Computed values

rhombohedral In2SeS (#160), shear strain of +3.38% between the [1-100] and [0001] directions | HSE06@PBE | computed smallest direct gap: 0.923 eV
alpha-aluminum trifluoride | GW (G0W0 from PBEsol) | computed band gap: 12.5 eV [lab value: band gap = 11.0 eV (approximate value)]
orthorhombic PtAl7 (#47) | MACE-MPA-0 (machine-learned potential) | volume: 16 Å³/atom
hexagonal WPb2 (#180), under 0.5 GPa pressure | GGA-PBE | computed band gap: 0.0 eV
hexagonal Ge2Sb2Te5 (P-3m1) | PBE0@PBE | computed smallest direct gap: 1.028 eV [lab value: optical gap = 0.5 eV (hexagonal)]
monoclinic InGaAlN3 (#9) | GGA-PBE (remark: doubtful: it includes the strain energy of another functional's geometry) | formation energy: -0.5 eV/atom
cubic Li (metallic lithium) (#229) | PBEsol+D3(BJ) | density of states within about 0.2 eV of the Fermi level: 0.472 states/eV per atom | mean Fermi velocity: 8.292 10⁵ m/s | shear modulus (Hill average): 4.48 GPa | Young's modulus (Hill average): 12.26 GPa | elastic constant C11: 16.51 GPa | elastic constant C12: 15.17 GPa [lab value: shear modulus = 2.83 GPa (acoustic pulse-echo), Young's modulus = 11.7 GPa (bcc), C11 = 13.5 GPa (cubic, single crystal, 298 K, adiabatic), C12 = 11.4 GPa (bcc, 298 K)]
tetragonal VO2 (vanadium dioxide) (#136), lattice parameters set to SnO2 values | DFT-LDA | mean distance to the nearest neighbour: 2.030 Å | mean distance from the V site to its 6 nearest neighbours: 2.052 Å
tetragonal Mn6Co2CN (#123) | TPSS | magnetic moment: 1.9 μB/atom
monoclinic FeAsS (iron sulfarsenide) (#14) | GW (G0W0 from PBE) | computed band gap: 1.0 eV [lab value: band gap = 0.78 eV]
trigonal ScGa2N3 (#156) | DFT-LDA | volume: 12 Å³/atom
TaNbCN (P63mc) | PET-OMat-S (machine-learned potential) | elastic constant C44: 155.2 GPa